Calculated properties

tetragonal MgZnSnO4 (P4122, No. 91) / DFT-HSE06 / calculated minimum direct band gap 4.18 eV / calculated band gap with SOC 4.00 eV
B-type yttria / DFT-HSE06 / calculated minimum direct band gap 5.81 eV; vs experiment: Y2O3 (cubic, Ia-3): band gap 5.6 eV
rhombohedral BaZr(BO3)2 (barium zirconium borate) (R-3, No. 148) / DFT-HSE06 / calculated minimum direct band gap 6.16 eV / crystal density 4.36 g/cc / formation energy ΔE_cp relative to the most competing phases -25 meV per atom
MgHfO3 (R3c) / DFT-HSE06 / calculated minimum direct band gap 6.94 eV / calculated band gap with SOC 6.90 eV
rhombohedral ErBi3O6 (R-3, No. 148) / DFT-HSE06 (remark: 4f levels left out) / calculated minimum direct band gap 3.71 eV / calculated band gap with SOC 3.46 eV
tetragonal TiSn2O4 (P42/mbc, No. 135) / DFT-HSE06 / calculated minimum direct band gap 2.02 eV / calculated band gap with SOC 1.98 eV; vs experiment: band gap 1.5 eV (powder, surface photovoltage spectroscopy)
cubic RaHfO3 (Pm-3m, No. 221) / DFT-HSE06 / calculated minimum direct band gap 5.25 eV / calculated band gap with SOC 5.01 eV
orthorhombic In2Te2S (Imm2, No. 44) / DFT-HSE06 / calculated minimum direct band gap 1.87 eV / calculated band gap with SOC 1.67 eV